First-principles data

monoclinic LuHfTi2N4 (space group P2/m); optPBE-vdW (remark: doubtful: it includes the strain energy of another functional's geometry); enthalpy of formation: -1.84 eV/atom
tetragonal MnCo2Ga3 (space group P4/mmm); HSE06; total magnetic moment per atom: 0.99 μB per atom
cubic ZrRuMnAl (space group F-43m); PET-OMat-S (machine-learned potential); atomic volume: 15.2 A^3/atom
InZnBi (space group Cm); PET-OMAD-S (machine-learned potential); atomic volume: 24.7 A^3/atom
tetragonal Ag3SiTe4 (space group I-42m); TM; computed band gap: 0.00 eV
cubic strontium titanium oxide, applied [001]–[110] shear of +3%; SOGGA11-X; absorption edge at α = 10 μm⁻¹: 6.039 eV; optical reflectivity at a wavelength of 589 nm: 12.00 %; index of refraction n for 589 nm light: 2.060; extinction coefficient at 589 nm: 0.000; index of refraction n for 193 nm light: 2.826; extinction coefficient at 193 nm: 0.449; vs observed: unstrained SrTiO3 (Pm-3m): refractive index 2.3977 (at 610 nm)
TlIBr6 (space group R-3m); r2SCAN (remark: without LO-TO splitting); top zone-centre optical mode: 220 1/cm
triclinic SbS3 (space group P-1); r²SCAN+D3(BJ); enthalpy of formation: -0.14 eV/atom
hexagonal GeO2 (germanium oxide) (space group P63/mmc); MACE-MPA-0+D3(BJ) (machine-learned potential); atomic volume: 21.2 A^3/atom; vs observed: GeO2 (P42/mnm): volume 9.26 Å³/atom (diffraction)
monoclinic Ag4SiGeS6 (space group Cm), P = 8 GPa; PBEsol+D3(BJ); computed band gap: 1.01 eV
monoclinic Ag5Mg3 (space group C2/m), fixed Ag5Ga3 cell; r2SCAN; electronic DOS in a window of about ±0.2 eV centered on the Fermi energy: 0.272 states/eV per atom
tetragonal Ba4Bi2O (space group I4mm); HSE06; enthalpy of formation: -1.62 eV/atom